When β-Co is calculated with DFT-PBEsol, the unit cell dimension a is 3.466 Å, the mass density is 9.399 g/cc, the ⟨d_NN⟩ is 2.451 Å and the smallest interatomic separation is 2.451 Å. Experiment gives it a = 3.548 Å (β, fcc, in vacuo) and a density of 8.8 g/cm³ (fcc, 298 K). We ran DFT-PBEsol on a neutral O monovacancy in PbSiO₃ (Pm-3m, No. 221) (40-atom supercell) and found that its average outward relaxation of the first-neighbor shell around the defect is 0.109 Å and its largest host-atom relaxation distance is 0.109 Å. When ZnIn2S4 (P63mc) is calculated with r2SCAN+D3(BJ), the calculated width of the largest electronic gap close to E_F is 0.558 eV and the calculated highest occupied to lowest unoccupied eigenvalue gap is 0.558 eV. In the lab, it shows a band gap of 2.29 eV (hexagonal layered, powder, UV-Vis diffuse reflectance). When the (100) surface of CrB-type SrSi (Cmcm) (4.8 Å film) is calculated with PET-OMat-S (machine-learned potential), the γ_surf is 0.61 J/m2.